Within DFT (PBEsol), a tetragonal GeO2(001) slab (space group I41/amd) (6.8 Å film) is found to have a mean nearest-neighbour distance of 1.893 Å, a distance between the top and bottom atomic planes of the slab of 5.540 Å and a shortest interatomic contact of 1.869 Å.
Within r2SCAN meta-GGA, the (11-20) surface of Mg3STe2 (space group P3m1) (10.9 Å film) is found to have a calculated band gap E_g of 2.84 eV.
Within DFT (PBEsol), rhombohedral MgZnGa3AlO8 (space group R3m) (remark: doubtful) is found to have a directionally averaged hole effective mass (harmonic mean) of 2.721 mₑ.
Within DFT (PBEsol), a hcp Y(10-10) slab (9.3 Å film) is found to have a N(E) within ~0.2 eV of E_F of 1.973 states/eV per atom.
Within DFT-LDA, the point defect Hf_Ti (next to 4 Li and 8 Ti) in tetragonal Ti2AgLi (space group P4mm) (25% Hf) is found to have a N(E) within ~0.4 eV of E_F of 0.617 states/eV per atom.
The (001) surface of RuNiGe2 (space group P21) (14.2 Å film) was studied in DFT (PBE), where its N(E) within ~0.2 eV of E_F equals 0.527 states/eV per atom.
Within WC, orthorhombic Pb3CdSn2Te4Se2 (space group Cmmm) is found to have a calculated band gap E_g of 0.00 eV.
Within DFT (PBE), the point defect Fe_Ru in a sheet of RuOCl2 (under -1% of biaxial strain in its plane, 11.1% Fe) is found to have a largest local spin magnetic moment μ_spin of 2.778 μB.
an orthorhombic ZrSi2(110) slab (space group Cmcm) (7.1 Å film) was studied in DFT (PBE) (remark: doubtful: it includes the strain energy of another functional's geometry), where its γ_surf equals 1.84 J m-2.
Within DFT (PBE), a two-dimensional (2D) nanosheet of rhombohedral GeTiO3 (space group R-3) (2 layers) is found to have a calculated minimum direct band gap of 1.670 eV.
trigonal InGa5P3As3 (space group P31m) was studied in DFT (PBE), where its mean atomic volume equals 23.1 Å³ per atom.
orthorhombic Y2Mn2AlSb (space group Amm2) was studied in r2SCAN meta-GGA (remark: doubtful: it includes the strain energy of another functional's geometry), where its enthalpy of formation equals -0.47 eV atom⁻¹.
Within DFT (PBE), tetragonal Nb3MoCo8 (space group P-4m2) is found to have a mean atomic volume of 12.6 Å³ per atom.
TiNb5CrWC4 (space group Pm) was studied in DFT (PBEsol), where its density equals 8.552 g/cm^3, its mean nearest-neighbour distance equals 2.104 Å, its a-axis length equals 4.827 Å, its length of lattice vector b equals 3.044 Å, its lattice parameter c equals 10.53 Å and its conventional unit cell angle β equals 91.28 deg.
Within GLLB-SC, a two-dimensional (2D) nanosheet of monoclinic SnPtS2Se2 (space group Pm) (1 layer) (remark: doubtful) is found to have an electron effective mass m* of 0.52 mₑ.
Within DFT (PBEsol), trigonal K3NaTe2O6 (space group P-3) is found to have a static dielectric constant of 8.8.
La2O3 (space group P6/mmm) was studied in DFT (PBE), where its a-axis length equals 6.367 Å and its lattice parameter c equals 3.285 Å.
Within HSE06 hybrid DFT, a rhombohedral InAlPAs(11-20) slab (space group R3m) (6.1 Å film) is found to have a calculated band gap E_g of 0.99 eV.
Within DFT-LDA, a two-dimensional (2D) nanosheet of 6R-PbI2 (2 layers) is found to have an ionization energy of 6.56 eV.
A two-dimensional (2D) nanosheet of monoclinic HfSn2SSe5 (space group Cm) (2 layers) was studied in rev-vdW-DF2 (remark: doubtful), where its electron affinity equals 5.84 eV.
The (100) surface of TiNiAl2 (space group I4/mmm) (6.5 Å film) was studied in DFT (PBE) (remark: doubtful), where its total magnetic moment per atom equals 0.20 Bohr magnetons per atom.
tetragonal CoPtNi (space group I4mm) was studied in DFT (PBEsol) (remark: without LO-TO splitting), where its highest Γ-point phonon frequency equals 269 1/cm.
Within rigid-ion Morse (force field), cubic CaTiO3 (space group Pm-3m) is found to have a B_0 of 178 GPa. In the lab, CaTiO3 (perovskite, Pnma) shows a bulk modulus of 177 GPa (adiabatic aggregate value).
Within HSE06@PBE, the (110) surface of chalcopyrite InGaP2 (space group I-42d) (8.0 Å film) is found to have a calculated minimum direct band gap of 2.291 eV. Experimentally, bulk InGaP2 (alloy, F-43m) has a band gap of 1.9 eV (295 K).
Within DFT-LDA, rhombohedral ordered InP0.5As0.5 (space group R-3m) is found to have a calculated band gap E_g of 0.00 eV.
a bcc Fe(001) slab (space group Im-3m) (5.7 Å film) was studied in DFT (PBE), where its N(E) within ~0.2 eV of E_F equals 1.374 states/eV per atom, its spin polarisation near the Fermi level equals -68.61 % and its largest local spin magnetic moment μ_spin equals 2.926 μB.
The point defect Pb_S^0 (site 1 of 2) in orthorhombic BaPbS2O8 (space group Pmc21) (24-atom cell, from the pure elements) was studied in SevenNet-0 (machine-learned potential) (remark: doubtful: the cell, or its vacuum, may be too small for this result), where its ΔE_f equals 7.56 eV.
Within LAK, the point defect Ge_Ga (site 3 of 3) in rhombohedral Ga3Al2As2Sb3 (space group R3m) (11.1% Ge) is found to have a calculated widest DOS gap near the Fermi level E_F of 0.427 eV and a calculated energy gap between occupied and unoccupied states of 0.000 eV.
Within optB88-vdW, the point defect S_Se in rock-salt PbSe (space group Fm-3m) (1 in 16) is found to have a calculated widest DOS gap near the Fermi level E_F of 0.471 eV and a calculated energy gap between occupied and unoccupied states of 0.471 eV. Experimentally, undoped PbSe (Fm-3m) has a band gap of 0.27 eV (approximate).
The point defect Sc_Nb in tetragonal NbZrO4 (space group P-4m2) (under -2.4% of biaxial strain in the (001) plane, 1 in 4) was studied in MACE-MPA-0 (machine-learned potential), where its substitutional energy equals -4.80 eV.
A two-dimensional (2D) nanosheet of rhombohedral ordered AlTe0.5Se0.5 (space group R3m) (1 layer) was studied in DFT-LDA (remark: doubtful), where its electron affinity equals 3.91 eV.
The (100) surface of TaWMoSi6 (space group Fmm2) (6.8 Å film) was studied in r2SCAN meta-GGA, where its γ_surf equals 2.31 J m-2.